DFT results

BEEF-vdW gives SrGeO3 (space group Pm-3m, cubic) a bulk modulus B of 152 GPa. In the lab, it shows a bulk modulus of 203 GPa (powder, synchrotron X-ray diffraction at 22-55 GPa).
B3LYP gives PrScO3 (space group Pnma, orthorhombic) a cell volume per atom of 13.4 Å3/atom. In experiments on PrScO3 (Pnma), the volume is 13.01 Å³/atom (298 K, diffraction).
r²SCAN, corrected for spin-orbit coupling predicts that chalcopyrite CuGaTe2 (space group I-42d) has a formation energy of -0.34 eV atom⁻¹. When CuGaTe2 (I-42d) is measured, the formation enthalpy is -168.2 kJ/mol.
HSE06 predicts that Zn2Mo3O8 (space group P63mc, hexagonal) has a formation energy of -1.84 eV atom⁻¹.